{"compound": "tetragonal Nb3Si2", "space_group": "P4/mbm, #127", "method": "DFT (PBEsol)", "atomic volume [Å³ per atom]": 15.6}
{"compound": "rhombohedral Hf2CGe", "space_group": "R3m, #160", "method": "DFT (r2SCAN)", "mean density of states in a window of roughly ±0.2 eV centred on EF [states/eV per atom]": 0.394, "average Fermi velocity [10⁵ m/s]": 6.101, "Drude ħω_p (rms average over x, y and z) [eV]": 5.437, "ħω_p,ab [eV]": 6.021, "free-carrier plasma energy in the c direction [eV]": 4.022, "direction-averaged ρλ [10⁻¹⁶ Ω m²]": 11.74}
{"compound": "SrAu2As2", "space_group": "I4/mmm", "method": "DFT-LDA", "mean density of states in a window of roughly ±0.2 eV centred on EF [states/eV per atom]": 0.338}
{"compound": "rhombohedral Y2PdTe", "space_group": "R3m, #160", "method": "DFT (PBEsol)", "formation energy from the elements [eV per atom]": -1.06}
{"compound": "Rb2InSbTe4", "space_group": "P2/m", "system": "on the lattice of Rb2YSbTe4", "method": "DFT (r2SCAN)", "mean NN distance [Å]": 3.221, "average distance from the In site to its 6 nearest neighbors [Å]": 3.055}
{"compound": "rhombohedral CdO", "space_group": "R3m, #160", "experimental value": "CdO (Fm-3m): volume 12.94 Å³/atom (diffraction)", "method": "DFT-LDA", "atomic volume [Å³ per atom]": 15.4}
{"compound": "tetragonal Na2CaSbH", "space_group": "P4/mmm, #123", "method": "SCAN", "formation energy from the elements [eV per atom]": -0.67}
{"compound": "tetragonal La2FeAlO6", "space_group": "I4/m, #87", "system": "(001) in-plane biaxial strain of -1.5%", "method": "HISS", "remark": "not the ground state", "atomic volume [Å³ per atom]": 11.1}